Computed values

PET-OMat-S+D3(BJ) (machine-learned potential) gives beta-selenium dioxide (Pmc21, orthorhombic) (+0.8% biaxial strain parallel to (001)) a mean atomic volume of 14.7 Å3/atom. As measured, unstrained SeO2 (P42/mbc) has a volume of 14.65 Å³/atom (173 K, diffraction).
r2SCAN gives Ti2Nb3Fe (R-3m) a DOS within ~0.4 eV of EF of 0.803 states/eV per atom and a highest Γ-point phonon frequency of the simulation cell of 334.1 cm⁻¹.
PBEsol0 gives ZnCd2S2Se (P1, triclinic) a theoretical minimum direct band gap of 2.181 eV.
rVV10 gives HfSn2Se6 (R-3, rhombohedral) a mean atomic volume of 26.9 Å3/atom.
PBEsol gives CdCN2 (R-3m) (-0.75% uniaxial strain along [1-100]) an a-axis length of 3.518 Å, a lattice parameter c of 14.55 Å, a theoretical density of 4.843 g cm⁻³, a mean nearest-neighbor separation of 1.515 Å, a minimum distance from N to its nearest neighbors of 1.235 Å and a longest center-to-vertex distance in the N coordination polyhedron of 1.235 Å. In the lab, unstrained CdCN2 (R-3m) shows a = 3.532, c = 14.555 Å (diffraction).
PBEsol gives LiPtGa2 (Fm-3m, cubic) a C44 of 71.91 GPa and a ν (Hill average) of 0.359.
CAM-B3LYP predicts that Ca2MgO3 (Immm, orthorhombic) (pressure: 4.5 GPa) has a theoretical Eg of 9.15 eV.
PBEsol gives Ga7P3AsSb3 (R3m) (on the lattice of In7P3AsSb3) a theoretical Eg of 0.00 eV.